First-principles data

[HSE06] Na5CuO4 (space group C2/m, No. 12): calculated minimum direct energy gap = 2.489 eV
[r²SCAN] NbRu7 (space group Cmm2, No. 35): ρ(300 K) = 22.1 μΩ-cm
[MS-PBEl] Ag2CuPSe4 (space group I-4, No. 82): calculated band gap = 0.49 eV
[PBEsol+SOC] CoSnO3 (space group R-3): density of states N(E) averaged over approximately EF ± 0.2 eV = 0.650 states/eV per atom, max. atomic spin moment ms = 2.578 μ_B, maximum absolute local orbital moment = 0.168 μ_B
[r²SCAN+SOC] CsRbPbBrI3 (space group Imm2, No. 44): ΔEf = -1.48 eV per atom
[HISS] YPt2NiB (space group P4/mmm, No. 123) (remark: without LO-TO splitting): maximum zone-center phonon frequency (no LO-TO splitting) = 485 cm^-1
[rVV10] GeSbTe3 (space group P21/m, No. 11), at 2 gigapascals: frequency of the lowest Γ-point optical mode (negative values denote imaginary frequencies) = 38.72 cm^-1
[HSE12s] Ti5Si (space group R32, No. 155): calculated band gap = 0.00 eV
[HSE06] Zn3Al5 (space group Cmmm, No. 65): ΔEf = 0.04 eV per atom
[optB88-vdW] ScZrSnC (space group P-6m2): ΔEf = -0.85 eV per atom
[HSE06] MgSe (space group P42/mnm, No. 136), [001]–[110] shear strain: +1.12%: calculated minimum direct energy gap = 3.640 eV; vs measured: unstrained MgSe (zinc blende, F-43m): band gap 4.05 eV (300 K)
[r²SCAN] Mg3ZnO4 (space group Pmmm, No. 47), at 16 gigapascals: average lattice thermal conductivity at room temperature = 37.78 W/m-K, directionally averaged lattice thermal conductivity at room temperature without isotope scattering = 40.25 W/m-K
[PET-OMat-S (machine-learned potential)] CuPd2Al4 (space group Cmmm, No. 65): frequency of the lowest Γ-point optical mode (negative values denote imaginary frequencies) = 103.7 cm^-1
[LDA] Mg3SeS2 (space group Cmcm, No. 63) (remark: doubtful: it includes the strain energy of another functional's geometry): ΔEf = -1.47 eV per atom
[HSE06] FeAu2Cu (space group P4/mmm, No. 123) (remark: without LO-TO splitting): maximum zone-center phonon frequency (no LO-TO splitting) = 202 cm^-1
[SevenNet-l3i5 (machine-learned potential)] YGaAl3N5 (space group Imm2, No. 44), (100)-plane biaxial strain: +0.5%: volume per atom = 12.3 Å^3/atom
[HSE06] Y4P3Sb (space group Cmmm, No. 65): bulk modulus B = 82 GPa
[SevenNet-0 (machine-learned potential)] LaHS2 (space group P21/m): volume per atom = 22.2 Å^3/atom
[M11] GaAl3As2PSb (space group Pm, No. 6): calculated minimum direct energy gap = 4.991 eV
[AM05] Hf3Ti3MoW2Cu3 (space group Imm2, No. 44) (remark: doubtful: it includes the strain energy of another functional's geometry): ΔEf = -0.01 eV per atom
[SevenNet-0 (machine-learned potential)] LaPd2Pt2Ag (space group Imm2), on the lattice of SrPd2Pt2Ag (remark: without LO-TO splitting): maximum zone-center phonon frequency (no LO-TO splitting) = 234 cm^-1
[r²SCAN] CdHgZnS3 (space group Imm2, No. 44) (remark: without LO-TO splitting): maximum zone-center phonon frequency (no LO-TO splitting) = 298 cm^-1
[PBEsol] Rh7Ga (space group Fm-3m), +1.6% uniaxial strain along [001]: frequency of the lowest Γ-point optical mode (negative values denote imaginary frequencies) = 111.5 cm^-1
[PBEsol] Zr2PdH2 (space group I4/mmm, No. 139): ρ × λ parallel to the c axis = 10.03 10⁻¹⁶ Ω m²
[r²SCAN] TiNiSi2 (space group P4/nmm, No. 129): ρ(300 K) = 26.0 μΩ-cm
[HSE06] ZnAg3Zr4Bi4 (space group I4mm, No. 107): density of states N(E) averaged over approximately EF ± 0.4 eV = 0.558 states/eV per atom
[PBEsol] KRbH2I4 (space group I422): bulk modulus B = 10 GPa
[r²SCAN] Ba3In2As4 (space group C2/c, No. 15): electron effective mass = 0.18 m_e
[SevenNet-0 (machine-learned potential)] GeSi3C3Sn (space group Cm), +0.5% biaxial strain in the (010) plane: strain energy per atom = 0.479 meV/atom, mean in-plane normal stress in the tension-positive convention = 1.130 GPa
[rVV10] C2BiO3 (space group C2/m, No. 12), (100)-plane biaxial strain: -0.8%: volume per atom = 14.0 Å^3/atom
[LDA] Ni2AuAg (space group Fm-3m): ΔEf = 0.19 eV per atom
[r²SCAN+rVV10] MgPSe3 (space group R-3, No. 148): volume per atom = 23.8 Å^3/atom; vs measured: volume 23.91 Å³/atom (diffraction)